DFT results

| Formula | Space group | Case | Functional | Remark | Result | measured |
|---|---|---|---|---|---|---|
| CaZnF<sub>4</sub> | No. 88 | - | r2SCAN | - | mass per unit volume 3.97 g/cc; signed distance to the hull of all other phases (positive above) 13 meV/atom; cohesion energy 4.56 eV atom⁻¹ | - |
| ordered ZnTe<sub>0.125</sub>Se<sub>0.875</sub> | No. 216 | - | G0W0 with spin-orbit coupling | - | theoretical E<sub>g</sub> 2.28 eV | - |
| Ag8Hg3MnGe4O16 | Imm2 | - | r2SCAN | - | bulk modulus 96 GPa | - |
| Ca<sub>2</sub>MgIn<sub>8</sub> | No. 123 | - | r2SCAN | - | bulk modulus 40 GPa | - |
| Y8Sc23CrO48 | P2 | - | r2SCAN | - | E<sub>f</sub> -3.78 eV atom⁻¹ | - |
| HgPb<sub>4</sub> | No. 166 | (0001) facet | r2SCAN | - | work function φ 3.86 eV | - |
| GaV<sub>3</sub>O<sub>9</sub> | No. 15 | element: O, face: (1 1 -2) | r²SCAN+U | - | surface V_O formation energy 1.94 eV | - |
| Y3Cu2Al7 | R-3m | (0001) surface | r2SCAN | on (0001), next to Al and Y | energy barrier for dissociating gaseous H<sub>2</sub> on the surface (r²SCAN) 0.232 eV; r2SCAN E<sub>act</sub> for H<sub>2</sub>_ads dissociation 0.43 eV; r²SCAN transition state energy for dissociative chemisorption of H<sub>2</sub> 0.23 eV; DFT-r2SCAN energy of side-by-side H<sub>2</sub> dissociation products -0.03 eV | - |
| Sc<sub>3</sub>Ga<sub>5</sub>O<sub>12</sub> | No. 230 | cobalt dopant on a gallium site | r²SCAN, against HSE06's band edges | - | donor CTL below the CB minimum 3.75 eV; acceptor ionization energy ΔE<sub>A</sub> from the valence band edge 3.49 eV; trap depth of the deepest defect level, relative to the nearest band edge 1.96 eV | - |
| germanium diselenide | No. 137 | - | r²SCAN+rVV10 | - | energy of exfoliation 19.6 meV Å⁻²; exfoliation energy excluding the vdW contribution 6.14 meV Å⁻² | - |
| LiMgBN2 | I-4m2 | neutral N vacancy, N-rich | r2SCAN | - | energy of formation 4.70 eV | - |
| Ca<sub>2</sub>VN<sub>3</sub> | No. 15 | - | r2SCAN | - | atomic volume 14.0 Å³ per atom | volume = 14.09 Å³/atom (293 K, diffraction) |
| Tl4PbTe3 | I4/mcm | neutral Tl vacancy, Tl-rich | r²SCAN+rVV10 | - | energy of formation 0.74 eV | - |
| CuCd2GaTe4 | I-42m | - | HSEsol | - | theoretical minimum vertical gap between the valence and conduction bands 1.34 eV; theoretical band gap including spin-orbit coupling 1.07 eV; mass per unit volume 5.97 g/cc; signed distance to the hull of all other phases (positive above) 21 meV/atom | - |
| Cs<sub>2</sub>Li<sub>2</sub>As | No. 166 | - | r²SCAN+rVV10 | - | atomic volume 39.1 Å³ per atom | - |
| A-type praseodymium(III) oxide | No. 164 | - | the study of doping limits (r²SCAN, against HSE06's band edges) | - | p-type pinning level E<sub>pin</sub> − E<sub>VBM</sub> 1.11 eV | - |
| Sr<sub>2</sub>LaSbO<sub>6</sub> | No. 14 | - | HSE06 | - | theoretical minimum vertical gap between the valence and conduction bands 5.79 eV; theoretical band gap including spin-orbit coupling 5.58 eV; mass per unit volume 5.89 g/cc; signed distance to the hull of all other phases (positive above) -6 meV/atom | Sr2LaSbO6 (cubic, Fm-3m): density = 5.91 g/cm³ |
| Mn<sub>2</sub>TaSe<sub>6</sub> | No. 162 | neutral tantalum vacancy | r2SCAN | - | net magnetic moment of the vacancy supercell relative to the pristine supercell -4.99 Bohr magnetons | - |
| Li2CuCoO4 | Imma | - | r2SCAN | - | bulk modulus 155 GPa | - |
| Hf2TiO6 | Pbcn | - | a learned potential, on slabs that it relaxed and DFT didn't | - | Wulff-averaged surface energy from slabs optimized by a machine learning interatomic potential without DFT relaxation 1.54 J m⁻²; area fraction of the dominant facet family in the Wulff shape (MLIP-relaxed slabs, no DFT relaxation) 55 %; equilibrium crystal shape (ECS) flatness (slabs relaxed by ML potential, not DFT) 1.06; Wulff shape elongation (MLIP-relaxed slabs, no DFT relaxation) 1.08; sphericity of the equilibrium crystal shape from slabs relaxed with a machine-learning potential rather than DFT 0.94 | - |
| ZrSi2-type LuGe<sub>2</sub> | - | (021) facet | r2SCAN | - | surface energy per unit area 1.07 J m⁻² | - |
| SnBr<sub>2</sub>F<sub>2</sub> | No. 15 | - | r²SCAN+rVV10 | - | rigidity modulus 4 GPa; Young's modulus (Y) 12 GPa | - |
| ordered Mg<sub>0.5</sub>Cd<sub>0.5</sub>SnSb<sub>2</sub> | No. 82 | - | the study of doping limits (r²SCAN+rVV10, against HSE06's band edges) | - | n-type doping limit below the conduction band minimum -0.18 eV; p-type pinning level E<sub>pin</sub> − E<sub>VBM</sub> 0.03 eV | - |
| YMn₁₅Ni₁₆ | #225 | - | r2SCAN | - | mass per unit volume 7.47 g/cc; signed distance to the hull of all other phases (positive above) 41 meV/atom; cohesion energy 4.23 eV atom⁻¹; density of states at the Fermi level 0.53 per eV per atom | - |
| double perovskite calcium orthotellurate | - | - | QSGW with the vertex | - | quasiparticle band gap from QSGW including vertex corrections 7.49 eV; E<sub>g</sub>^dir (QSGW + vertex) 7.81 eV | - |
| ScPd<sub>2</sub>Ga | No. 225 | - | r2SCAN | - | atomic volume 15.9 Å³ per atom | volume = 15.97 Å³/atom (diffraction) |
| beta-NaFeO2-type lithium thioindate | - | (010) facet | r2SCAN | - | ionisation energy 6.46 eV | - |
| Cu2HgSiSe2S2 | C2 | - | r²SCAN+rVV10 | - | E<sub>f</sub> -0.42 eV atom⁻¹ | - |
| InAlO<sub>3</sub> | No. 194 | (10-10) facet | r2SCAN | - | ionisation energy 5.75 eV | - |
| CdIn<sub>4</sub>Sb<sub>4</sub>S | No. 44 | - | r²SCAN+rVV10 | - | atomic volume 32.6 Å³ per atom | - |
| CrVO4-type indium phosphate | - | - | r²SCAN+rVV10 | - | rigidity modulus 59 GPa; Young's modulus (Y) 148 GPa | - |
| Er<sub>4</sub>CuS<sub>3</sub> | No. 65 | neutral copper vacancy | r2SCAN | 4f moments left out | net magnetic moment of the vacancy supercell relative to the pristine supercell 0.00 Bohr magnetons | - |